DFT results

Within DFT (r2SCAN), a (010) slab of monoclinic ordered Mg₀.₄Zn₀.₆S₀.₂Se₀.₈ in Cm, #8 (6.0 Å thick film) is found to have an ionization energy of 6.12 eV.

A Fe-for-Ti substitution in MgAgAs-type TiPtGe (sublattice concentration 1/8) was studied in vdW-DF2, where its net spin moment of the cell equals 4 μB and its largest spin moment on one atom equals 3.156 μB.

A (10-10) slab of trigonal WTiC₂ in P31m, #157 (14.8 Å thick film) was studied in DFT (r2SCAN), where its surface energy equals 1.75 J/m2.

Within hybrid DFT (HSE06), the (110) surface of WPt3Cu2 in P4/mmm (7.8 Å film) is found to have a work function of 4.97 eV.

cubic BaSrSi in F-43m, #216 was studied in MACE-MPA-0+D3(BJ) (machine-learned potential), where its longitudinal speed of sound in a polycrystal equals 3.730 km/s, its transverse speed of sound in a polycrystal equals 2.092 km/s and its elastic Debye temperature equals 208.6 K.

Within hybrid DFT (HSE06), a Rh-for-vanadium substitution in paramontroseite VO₂ in Pnma, #62 (sublattice concentration 1/8) (remark: doubtful: the cell isn't fully relaxed) is found to have a density of states within about 0.4 eV of the Fermi level of 0.001 states/eV per atom, a net spin moment of the cell of 6 μB and a largest spin moment on one atom of 0.888 μB.

In the lab, PtTe (R-3m) shows a volume of 22.65 Å³/atom (diffraction). Within rev-vdW-DF2, rhombohedral PtTe in R-3m, #166 is found to have a volume of 23.2 Å³/atom.

A (101) slab of tetragonal La₃V₂N₆ in I4/mmm, #139 (11.4 Å thick film) was studied in DFT-PBEsol, where its calculated band gap equals 0.00 eV.

A (010) slab of monoclinic BaSbAs in P2₁/m, #11 (6.4 Å thick film) was studied in r2SCAN+SOC (remark: doubtful: it includes the strain energy of another functional's geometry), where its surface energy equals 0.60 J/m2.

orthorhombic ordered CaHf₁.₅Zr₀.₅Ir₂ in C222, #21 was studied in hybrid DFT (HSE06), where its density of states within about 0.4 eV of the Fermi level equals 0.492 states/eV per atom.

A Fe-for-Ni substitution (site 1 of 3) in hexagonal CoNi₇ in P-6m2, #187 (sublattice concentration 1/21) was studied in DFT-PBEsol, where its lattice constant a equals 4.908 Å, its lattice constant c equals 4.007 Å, its mean distance from the doped site to its 12 nearest neighbours equals 2.453 Å and its change in volume per atom equals 0.314 %.

monoclinic ordered W₀.₂₅Mo₀.₇₅S₀.₇₅Se₁.₂₅ in Pm, #6 was studied in DFT (LDA), where its calculated widest gap near the Fermi level equals 0.761 eV and its calculated gap between filled and empty levels equals 0.761 eV.